r²SCAN predicts that monoclinic C8Si7Zr [No. 6] has a mean Zr-site bond distance (CN = 4) of 2.106 Å.

r²SCAN predicts that NaSbMn2O6 [P4mm] has a highest spin magnetic moment among all atomic sites of 2.870 μB.

Experiment gives unstrained HgO (Imm2) a volume of 16.13 Å³/atom (diffraction). r2SCAN+D3(BJ)-ATM gives hexagonal HgO (+1.5% uniaxial strain along [1-100]) an average volume per atom of 16.5 Å3/atom.

GGA-PBEsol predicts that a free-standing 2D crystal of PtS4Se2Sn2 (+1.6% biaxial strain in its plane) has an electron affinity (EA) of 4.82 eV.

revPBE+D3(BJ) gives Mg2ZnO3 [P-3m1] (+2% uniaxial strain along [0001]) an effective mass of electrons of 0.31 m_e.

GLLB-SC gives trigonal ordered Ge0.25Si0.75O2 [No. 143] (+2.4% biaxial strain in the (0001) plane) a calculated band gap of 8.14 eV.

PBE0 gives rhombohedral Cu3S3SeV [No. 160] (+2.25% biaxial strain in the (0001) plane, other dimensions held) a calculated band gap of 2.78 eV.

RPBE predicts that tetragonal Hg2MgN2 [No. 140] (remark: doubtful: it includes the strain energy of another functional's geometry) has a relative energy E_rel (reference: P-3m1 structure) of 607.2 meV per atom.

r2SCAN+SOC gives tetragonal CuPtZr2 [No. 123] a calculated band gap of 0.00 eV.

PET-OMAD-S (machine-learned potential) predicts that GeHfCSn [R3m] has an average volume per atom of 19.6 Å3/atom.

PET-OMat-S (machine-learned potential) predicts that monoclinic Al6GaN8Sc [No. 12] (+1.5% biaxial strain in the (100) plane) has a strain energy of 4.823 meV per atom and a ⟨σ_∥⟩ (tension positive) of 5.438 GPa.

r2SCAN+rVV10 predicts that trigonal Mo4SSe4Te3 [No. 156] (+2% biaxial strain in the (0001) plane) (remark: without LO-TO splitting) has a highest optical phonon frequency at Γ of 397 1/cm.

LDA gives orthorhombic ordered Zr0.25Ti0.75Si [No. 25] a DOS within ~0.2 eV of E_F of 0.458 states/eV per atom.

PET-OMat-S+D3(BJ) (machine-learned potential) predicts that orthorhombic GeO6Si2 [No. 21] (+0.8% uniaxial strain along [100]) has a strain energy of 0.348 meV per atom and a σ (uniaxial, tension positive) of 0.936 GPa.

Experiment gives CaIrO3 (Cmcm) a saturation moment per atom of 0.008 μB (polycrystal, 5 K, SQUID magnetometry). GGA-PBEsol predicts that post-perovskite CaIrO3 has a net magnetization of 0.12 μB per atom.

LDA predicts that h-BN (+1% uniaxial strain along [11-20]) has an effective mass of electrons of 0.52 m_e.

vdW-DF-cx gives monoclinic GePt3Si3Zr [No. 6] (-1% biaxial strain in the (001) plane) a DOS within ~0.2 eV of E_F of 0.459 states/eV per atom.

rev-vdW-DF2 predicts that GeS [P63/mmc] has a DOS within ~0.2 eV of E_F of 0.127 states/eV per atom and a relative energy E_rel (reference: Pnma structure) of 134.8 meV per atom.

PET-MAD-S 1.6 (machine-learned potential) gives orthorhombic CoNi3Si8 [No. 65] (+3% uniaxial strain along [010]) an average volume per atom of 12.9 Å3/atom.

GGA-PBEsol predicts that cubic ordered Sn0.5Si0.5O2 [No. 216] (remark: doubtful) has a hole effective mass (harmonic mean over directions) of 2.468 m_e.

MACE-MPA-0 (machine-learned potential) gives cubic BIr6ScTi [No. 216] an average volume per atom of 14.2 Å3/atom.

HSE06 gives tetragonal PbSe5Sn4 [No. 139] (remark: doubtful: the gap is so narrow that the bands may be crossed or inverted) a calculated direct band gap of 0.136 eV.

GGA-PBE predicts that Ge3Si3N8 [Pm] (+4.5% shear strain between [100] and [010]) has a calculated direct band gap of 3.199 eV.

SevenNet-0 (machine-learned potential) gives tetragonal Ba3HfO9Sn2 [No. 123] an average volume per atom of 14.7 Å3/atom.

GGA-PBE predicts that a free-standing 2D crystal of ordered Sn0.5Ge0.5Se (+1% uniaxial strain along a shortest lattice vector) (remark: doubtful: the k-points may have missed a band edge, or a crossing of bands) has an ionization potential (IP) of 4.80 eV.

GGA-PBE gives cubic BaBiFeO6Sr [No. 216] (remark: not the ground state) a net magnetization of 0.30 μB per atom.

When unstrained SZn (F-43m) is measured, the highest zone-centre phonon is 277.5 cm⁻¹ (16 K, Raman scattering). LDA predicts that zinc-blende SZn [No. 216] (-3.6% biaxial strain in the (001) plane) (remark: without LO-TO splitting) has a highest optical phonon frequency at Γ of 319 1/cm.

In experiments on unstrained CeO2 (Fm-3m), the volume is 13.18 Å³/atom (298 K, diffraction). PET-OMat-S (machine-learned potential) gives ceria (CeO2) (-2% uniaxial strain along [110]) an average volume per atom of 13.5 Å3/atom.

GGA-PBE predicts that wurtzite CdS [No. 186] (+6.75% shear strain between [11-20] and [0001]) has an average nearest-neighbor distance of 2.563 Å, a shortest Cd nearest-neighbour distance of 2.563 Å and a maximum distance from Cd to its first-shell neighbors of 2.577 Å.

GFN1-xTB (tight binding) gives rutile O2Ti [No. 136] (-0.5% biaxial strain in the (001) plane) a strain energy of 0.365 meV per atom and a ⟨σ_∥⟩ (tension positive) of -1.263 GPa.

PET-OMAD-S (machine-learned potential) predicts that a free-standing 2D crystal of MoS2 (-0.8% uniaxial strain in its plane, at right angles to a shortest lattice vector) has a strain energy of 0.835 meV per atom and a 2D uniaxial stress σ (positive in tension) of -1.047 N/m.

GGA-PBE gives orthorhombic AgRu [No. 65] a DOS within ~0.2 eV of E_F of 1.265 states/eV per atom, an average Fermi velocity of 3.730 10⁵ m/s and a highest spin magnetic moment among all atomic sites of 0.526 μB.